First-principles data

## V2Mo2S3Te5 (No. 156)
r²SCAN+rVV10 results
lattice constant a: 3.421 Å
lattice constant c: 26.63 Å
density: 6.323 g/cm³
mean distance to the nearest neighbour: 2.556 Å

## NbTaPtTe6 (No. 8), biaxial ε∥ = -3%, (001) plane
r²SCAN+rVV10 results
lattice constant a: 13.31 Å
lattice constant b: 3.478 Å
lattice constant c: 11.25 Å
density: 8.731 g/cm³
mean distance to the nearest neighbour: 2.707 Å
shortest distance from Te to its first shell of neighbours: 2.615 Å

## ZnMg2As2 (No. 72), -3% [001] uniaxial strain
DFT (r2SCAN) results
lattice constant a: 6.491 Å
lattice constant b: 11.25 Å
lattice constant c: 5.364 Å
density: 4.473 g/cm³
mean distance to the nearest neighbour: 2.592 Å
shortest distance from As to its first shell of neighbours: 2.533 Å

## CdAu3 (No. 139), -2% [110] uniaxial strain
DFT (r2SCAN) results
lattice constant a: 4.125 Å
lattice constant c: 8.482 Å
density: 16.19 g/cm³
mean distance to the nearest neighbour: 2.885 Å
shortest distance from Cd to its first shell of neighbours: 2.885 Å
longest distance from Cd to its first shell of neighbours: 2.958 Å

## C9H5F3MoO3 (P1)
r²SCAN+D3(BJ) results
remark: doubtful: two programs disagree under rVV10
lattice constant a: 6.358 Å
experimental value: a = 6.453, b = 6.544, c = 6.785 Å (single crystal, 123 K, single-crystal X-ray diffraction, on the paper's own axes)

## SnO (Pca21), -1.5% uniaxial strain along [100]
r²SCAN+rVV10 results
lattice constant a: 5.259 Å
lattice constant b: 5.624 Å
lattice constant c: 5.069 Å
density: 5.968 g/cm³
mean distance to the nearest neighbour: 2.109 Å
shortest distance from O to its first shell of neighbours: 2.109 Å
experimental value: unstrained SnO (cubic or tetragonal): density = 6.446 g/cm³

## tungsten(VI) oxytetrabromide (No. 79), biaxial ε∥ = -0.75%, (001) plane
r²SCAN+rVV10 results
lattice constant a: 8.981 Å
lattice constant c: 3.847 Å
density: 5.561 g/cm³
mean distance to the nearest neighbour: 2.230 Å
shortest distance from Br to its first shell of neighbours: 2.459 Å
longest distance from Br to its first shell of neighbours: 2.459 Å
experimental value: unstrained WOBr4 (I4): a = 9.002, c = 3.935 Å

## C3H8ClNO4 (No. 14), under 2 GPa
HSE06+D3 results
lattice constant a: 7.910 Å
lattice constant b: 7.678 Å
lattice constant c: 9.417 Å
density: 1.860 g/cm³
mean distance to the nearest neighbour: 1.168 Å
shortest distance from N to its first shell of neighbours: 1.023 Å
experimental value: C3H8ClNO4 (P21/c): a = 8.1, b = 8.269, c = 9.997 Å (single crystal, 293 K, single-crystal X-ray diffraction, on the paper's own axes)

## PbCd3S4 (No. 221)
DFT (r2SCAN) results
lattice constant a: 5.596 Å
density: 6.374 g/cm³
mean distance to the nearest neighbour: 2.798 Å

## Ruddlesden-Popper Zr3Ba4S10 (No. 139), +1.5% [110] uniaxial strain
hybrid DFT (HSE06) results
lattice constant a: 5.032 Å
lattice constant c: 35.52 Å
density: 4.224 g/cm³
mean distance to the nearest neighbour: 2.688 Å
shortest distance from S to its first shell of neighbours: 2.479 Å
longest distance from S to its first shell of neighbours: 2.583 Å

## carbon dioxide (No. 167), under 4 GPa
HSE06+D3 results
lattice constant a: 9.268 Å
lattice constant c: 11.43 Å
density: 2.062 g/cm³
mean distance to the nearest neighbour: 1.160 Å
shortest distance from O to its first shell of neighbours: 1.160 Å
longest distance from O to its first shell of neighbours: 1.160 Å
experimental value: CO2 (dry ice, Pa-3) at ambient pressure: density = 1560 kg/m³

## C30H18 (No. 15), under 4 GPa
HSE06+D3 results
lattice constant a: 20.92 Å
lattice constant b: 5.016 Å
lattice constant c: 15.74 Å
density: 1.528 g/cm³
mean distance to the nearest neighbour: 1.144 Å
shortest distance from H to its first shell of neighbours: 1.077 Å
experimental value: C30H18 (C2/c): a = 22.866, b = 5.357, c = 16.93 Å (296 K, X-ray diffraction, on the paper's own axes)

## Al3RuNi (No. 65)
DFT (r2SCAN) results
lattice constant a: 4.230 Å
lattice constant b: 14.61 Å
lattice constant c: 4.240 Å
density: 6.102 g/cm³
mean distance to the nearest neighbour: 2.494 Å

## Ga6Mn2Gd3Lu (No. 12)
PBE+U results
lattice constant a: 15.53 Å
lattice constant b: 8.963 Å
lattice constant c: 6.950 Å
β of the conventional cell: 90.30 °

## TlAgNa2F6 (No. 146), under 5 GPa
hybrid DFT (HSE06) results
lattice constant a: 5.771 Å
lattice constant c: 14.49 Å
density: 5.628 g/cm³
mean distance to the nearest neighbour: 2.176 Å
shortest distance from Tl to its first shell of neighbours: 2.128 Å
longest distance from Tl to its first shell of neighbours: 2.190 Å

## Pt2NbS4Se2 (No. 12)
r²SCAN+D3(BJ) results
lattice constant a: 18.16 Å
lattice constant b: 3.565 Å
lattice constant c: 5.650 Å
density: 6.987 g/cm³
mean distance to the nearest neighbour: 2.431 Å
β of the conventional cell: 91.39 °

## wurtzite zinc telluride (No. 186)
DFT (PBEsol) results
lattice constant a: 4.280 Å
lattice constant c: 7.046 Å
density: 5.732 g/cm³
mean distance to the nearest neighbour: 2.627 Å
experimental value: a = 4.31, c = 7.09 Å (hexagonal high-temperature form, high-temperature form, above 430 C); ZnTe (F-43m): density = 5.7 g/cm³ (300 K)

## C38H22 (P21/c)
HSE06+D3 results
lattice constant a: 11.78 Å
lattice constant b: 5.894 Å
lattice constant c: 18.32 Å
density: 1.258 g/cm³
mean distance to the nearest neighbour: 1.156 Å
β of the conventional cell: 96.42 °
experimental value: a = 11.787, b = 5.957, c = 18.334 Å (single crystal, 173 K, single-crystal X-ray diffraction, on the paper's own axes)

## Zr2MoAg (P4/mmm)
DFT (r2SCAN) results
lattice constant a: 3.400 Å
lattice constant c: 6.732 Å
density: 8.241 g/cm³
mean distance to the nearest neighbour: 2.898 Å

## Ga3In3P5As (No. 156)
DFT (r2SCAN) results
lattice constant a: 4.039 Å
lattice constant c: 19.86 Å
density: 4.637 g/cm³
mean distance to the nearest neighbour: 2.425 Å
shortest distance from P to its first shell of neighbours: 2.352 Å
longest distance from P to its first shell of neighbours: 2.556 Å

## β1-AlCu3 (No. 225), +0.5% [111] uniaxial strain
DFT (r2SCAN) results
lattice constant a: 5.790 Å
density: 7.446 g/cm³
mean distance to the nearest neighbour: 2.504 Å
shortest distance from Cu to its first shell of neighbours: 2.504 Å
longest distance from Cu to its first shell of neighbours: 2.517 Å
mean transverse strain: -0.103 %
experimental value: unstrained AlCu3 (β1, Fm-3m): a = 5.84 Å (unstable phase, about 300 C)

## boron nitride (No. 42)
rVV10 results
lattice constant a: 2.518 Å
lattice constant c: 4.355 Å
density: 2.246 g/cm³
mean distance to the nearest neighbour: 1.452 Å
experimental value: BN (zincblende, F-43m): density = 3.45 g/cm³ (298 K)

## BaNiO2 (Cmcm)
hybrid DFT (HSE06) results
lattice constant a: 5.753 Å
lattice constant b: 9.138 Å
lattice constant c: 4.788 Å
density: 6.016 g/cm³
mean distance to the nearest neighbour: 2.078 Å
shortest distance from Ni to its first shell of neighbours: 1.878 Å
experimental value: a = 5.73, b = 9.2, c = 4.73 Å (diffraction, on the paper's own axes)

## MoNb (No. 221)
DFT (PBEsol) results
lattice constant a: 3.192 Å
density: 9.643 g/cm³
mean distance to the nearest neighbour: 2.764 Å
shortest distance from Nb to its first shell of neighbours: 2.764 Å
longest distance from Nb to its first shell of neighbours: 2.764 Å

## SnLa3Mg2 (No. 65), +2.4% [010] uniaxial strain
DFT (r2SCAN) results
lattice constant a: 5.403 Å
lattice constant b: 16.58 Å
lattice constant c: 4.211 Å
density: 5.143 g/cm³
mean distance to the nearest neighbour: 3.405 Å
shortest distance from La to its first shell of neighbours: 3.392 Å

## PtSn2TaS8 (No. 10)
r²SCAN+rVV10 results
lattice constant a: 6.201 Å
lattice constant b: 3.586 Å
lattice constant c: 11.59 Å
density: 5.604 g/cm³
mean distance to the nearest neighbour: 2.494 Å
β of the conventional cell: 90.06 °

## AgWSr2O6 (No. 12), +2.4% [001] uniaxial strain
DFT (r2SCAN) results
lattice constant a: 10.27 Å
lattice constant b: 5.542 Å
lattice constant c: 5.784 Å
density: 6.738 g/cm³
mean distance to the nearest neighbour: 2.059 Å
shortest distance from Sr to its first shell of neighbours: 2.472 Å

## SnCoCuSe4 (No. 74), biaxial ε∥ = +3%, (001) plane
hybrid DFT (HSE06) results
lattice constant a: 7.598 Å
lattice constant b: 7.765 Å
lattice constant c: 10.23 Å
density: 6.132 g/cm³
mean distance to the nearest neighbour: 2.474 Å
shortest distance from Se to its first shell of neighbours: 2.416 Å

## RuV7 (No. 139)
DFT (r2SCAN) results
lattice constant a: 4.207 Å
lattice constant c: 11.90 Å
density: 7.217 g/cm³
mean distance to the nearest neighbour: 2.551 Å
shortest distance from V to its first shell of neighbours: 2.543 Å
longest distance from V to its first shell of neighbours: 3.035 Å

## Ni2Ru4Lu5Y (No. 139)
DFT (r2SCAN) results
lattice constant a: 4.720 Å
lattice constant c: 19.62 Å
density: 11.29 g/cm³
mean distance to the nearest neighbour: 2.845 Å
shortest distance from Lu to its first shell of neighbours: 2.820 Å
longest distance from Lu to its first shell of neighbours: 3.337 Å

## In4Ag4Se5S3 (No. 1), biaxial ε∥ = +2%, (001) plane
hybrid DFT (HSE06) results
lattice constant a: 7.068 Å
lattice constant b: 7.426 Å
lattice constant c: 8.362 Å
density: 5.228 g/cm³
mean distance to the nearest neighbour: 2.550 Å
shortest distance from S to its first shell of neighbours: 2.484 Å

## boron monoselenide (No. 164)
r²SCAN+D3(BJ) results
lattice constant a: 3.252 Å
lattice constant c: 7.153 Å
density: 4.552 g/cm³
mean distance to the nearest neighbour: 1.885 Å